Calculated properties

PBEsol run on Sr₃GaN₃ in P6₃/m, No. 176, (0001) slab, 8.1 Å film finished: electron affinity = 2.81 eV
PBE run on PdAu, (11-20) film, about 7 Å thick ({110} on the underlying cubic axes) (remark: doubtful) finished: density of states within about 0.2 eV of the Fermi level = 0.735 states/eV per atom
PBE+SOC run on SnSi in I4̄m2, No. 119, (100) slab, 16.1 Å film finished: work function = 4.13 eV
r2SCAN run on cubic GaN finished: volume = 11.4 Å³/atom; vs measured: GaN (P63mc): volume = 11.52 Å³/atom (diffraction)
PBEsol run on PtCrSb₂ in P3̄m1, No. 164, (101̄0) slab, 3.6 Å film finished: surface energy = 0.84 J/m2
PBEsol run on HgBa₂CuO₄ in P4/mmm, No. 123 finished: density of states within about 0.4 eV of the Fermi level = 0.108 states/eV per atom
PBEsol run on RuFe2Ni3 in P4/mmm finished: density of states within about 0.2 eV of the Fermi level = 0.937 states/eV per atom, spin polarisation near the Fermi level = -17.35 %, largest spin moment on one atom = 2.648 μB
PBEsol run on SiGe₉ in Cm, No. 8 finished: lattice constant a = 6.915 Å, lattice constant b = 3.994 Å, lattice constant c = 16.46 Å, density = 5.030 g/cm³, mean distance to the nearest neighbour = 2.437 Å, mean distance from Si to its 4 nearest neighbours = 2.422 Å
PBE run on LiSbSe₂, Bi incorporated on the Se sublattice (6-fold site) in a sheet, 1 in 16 finished: calculated gap between filled and empty levels = 0.000 eV
MACE-MPA-0+D3(BJ) (machine-learned potential) run on InAlO₃ in R3c, No. 161 finished: elastic constant C44 = 91.22 GPa
PBE run on NiAl₂ in I4/mmm, No. 139 finished: density of states within about 0.4 eV of the Fermi level = 0.277 states/eV per atom
PBEsol run on IrCu5Al6 in Pmmm, Au substituting for Cu (next to 8 Al, 5 Cu and 1 Ir), 1 in 10 finished: substitution energy = -0.07 eV
PBEsol run on Cr3Fe4 in C2/m finished: formation energy = 0.07 eV/atom
PBE run on Cu₂Se in Cmcm, No. 63, As incorporated on the Se sublattice, 6.25% As finished: density of states within about 0.4 eV of the Fermi level = 0.102 states/eV per atom
PBE+D3(BJ) run on Zn2SeS in P-4m2, neutral S-on-Se antisite, 32-atom cell finished: calculated widest gap near the Fermi level = 1.638 eV, calculated gap between filled and empty levels = 1.638 eV
vdW-DF2 run on Sc₅GaN₆ in C2/m, No. 12, (100) slab, 20.3 Å film (remark: doubtful: it includes the strain energy of another functional's geometry) finished: surface energy = 1.10 J/m2